When orthorhombic MgGeN2 (#33) is calculated with LDA, the lattice constant a is 5.466 Å, the lattice constant b is 6.569 Å and the lattice constant c is 5.141 Å. In the lab, MgGeN2 (Pna21) shows a = 5.494, b = 6.611, c = 5.166 Å (wurtzite-derived orthorhombic, powder, on the paper's own axes).
We ran PBEsol on cotunnite-type ZrO2 (#62) and found that its lattice constant a is 5.553 Å, its lattice constant b is 3.320 Å, its lattice constant c is 6.473 Å, its density is 6.858 g/cm³, its mean distance to the nearest neighbour is 2.144 Å and its shortest distance between two atoms is 2.130 Å. Measurements on ZrO2 (phase not stated) find a density of 5.89 g/cm³.